Computed values

According to HSE06, Ta3P5 (Cmcm) (-1.5% biaxial strain in the (010) plane) has a volume of 18.1 A^3/atom.
According to PET-MAD-S 1.6+D3(BJ) (machine-learned potential), lithium hafnium fluoride (Li₂HfF₆) (P3̄1m, No. 162) has a volume of 10.7 A^3/atom. Experiment gives it a volume of 11.06 Å³/atom (293 K, diffraction).
At the PET-MAD-S 1.6 (machine-learned potential) level, SrFI (P4/nmm) shows a volume of 27.2 A^3/atom.
According to HSE06, InGa2P3 (I-4m2) has a volume of 22.0 A^3/atom.
According to PBEsol, Rb₂TeO₃ (P321, No. 150) has a volume of 22.6 A^3/atom. Experiment gives Rb2TeO3 (C2/m) a volume of 22.73 Å³/atom (diffraction).
According to bond-order (force field), ZnCd3Te4 (Amm2) has a volume of 34.5 A^3/atom.
At the optB88-vdW level, Heusler HfNi₂Al shows a volume of 14.0 A^3/atom.
According to GAM, magnesium lanthanum nickel germanide (MgLaNi₂Ge₂) (P3̄m1, No. 164) has a volume of 18.1 A^3/atom.
At the LDA level, Cd₃GeI₈ (R3̄m, No. 166) shows a volume of 34.3 A^3/atom.
At the B3PW91 level, ordered Cs₀.₇₅K₀.₂₅Au (Pm3̄m, No. 221) shows a volume of 49.8 A^3/atom.
At the r2SCAN+SOC level, MgTi2Ir (Fm-3m) shows a volume of 15.9 A^3/atom.
At the PBEsol level, ZrCuSn (P63/mmc) shows a volume of 18.1 A^3/atom.
At the PBEsol level, intermetallic ScAuGaAl₄ (P4/mmm, No. 123) shows a volume of 17.6 A^3/atom.
According to r2SCAN, RbAuSeO₂ (C2/c, No. 15) has a volume of 22.9 A^3/atom.
At the PBEsol level, Al5N3O3 (Pmm2) shows a volume of 11.3 A^3/atom.
According to r2SCAN, CaAgSi3 (I4mm) has a volume of 18.7 A^3/atom.